Simulation summary

orthorhombic Zr3RuO in Cmcm, No. 63; r2SCAN; modulus of rigidity (G): 74 GPa; tensile modulus: 193 GPa
hexagonal Ni2VSi in P63/mmc, No. 194; r2SCAN; volume per atom: 11.8 A^3/atom
orthorhombic Cu2SiO3 in Cmcm, No. 63; r2SCAN; volume per atom: 14.0 A^3/atom
rhombohedral MnB2 in R-3m, No. 166, double counting: fixed, bands: r2scan, kelvin: 600; r²SCAN+DMFT at 600 K with a fixed double counting, paramagnetic; band gap of the paramagnetic state from DMFT: 0.0 eV; largest dynamically screened local magnetic moment along a single axis in the paramagnetic phase (DMFT): 0.61 μ_B; largest instantaneous local magnetic moment along one axis from DMFT: 1.99 μ_B; vs experiment: MnB2 (P6/mmm): band gap 0 eV (a metal, no gap)
Sr3Al5P in P-62m; r2SCAN; E_form: -0.24 eV atom⁻¹
In4AlP5 in I-4; HSE06; calculated minimum direct energy gap: 1.87 eV; vs experiment: Al0.2In0.8P (P63mc): band gap 1.8 eV (nanostructure, 300 K, broad cathodoluminescence peak assigned to the shell)
tetragonal Rb4K2Zr2Se2BrClF8 in P4mm, No. 99; r2SCAN; D_calc: 3.32 g/cm³; E_hull (compound itself excluded from the hull): 27 meV atom⁻¹; cohesion energy: 4.47 eV atom⁻¹
trigonal KBaLaTi2ReO9 in P3m1, No. 156; HSE06; volume per atom: 12.3 A^3/atom
orthorhombic CuPd2O3 in Cmme, No. 67; r²SCAN+U (remark: the magnetic order is undecided); magnetic moment: 0.00 μB/atom
BaIn2BiSb in P-3m1; r²SCAN+rVV10; magnetic moment: 0.00 μB/atom
monoclinic VSb3S6 in C2/m, No. 12; r²SCAN+rVV10; calculated minimum direct energy gap: 0.45 eV
NiAs-type CrSe; r2SCAN; largest site-resolved magnetic moment: 3.71 μ_B; magnetisation μ0M: 1.21 T; magnitude of the spin polarization at the Fermi level: 100 %; E(lowest non-FM order) − E(FM): 27 meV per magnetic atom; vs experiment: ordered moment 2.9 μB (powder, for Cr, in the basal plane, neutron diffraction)
orthorhombic CuRuO5 in Cmcm, No. 63; r²SCAN+rVV10; largest site-resolved magnetic moment: 0.36 μ_B; magnetisation μ0M: 0.00 T; E(lowest non-FM order) − E(FM): -30 meV per magnetic atom
Sn2(PO4)Cl in P-1; r²SCAN+rVV10; energy required to liberate one O2 molecule: 6.56 eV per molecule; first-step weight loss due to O2 release: 17.4 %
monoclinic SiP2O7 in P21, No. 4; r2SCAN; volume per atom: 11.1 A^3/atom; vs experiment: SiP2O7 (P21/c): volume 11.01 Å³/atom (diffraction)
monoclinic Rb3Y2(AsO4)3 in C2/c, No. 15; r2SCAN; ε∞ (r2SCAN): 2.98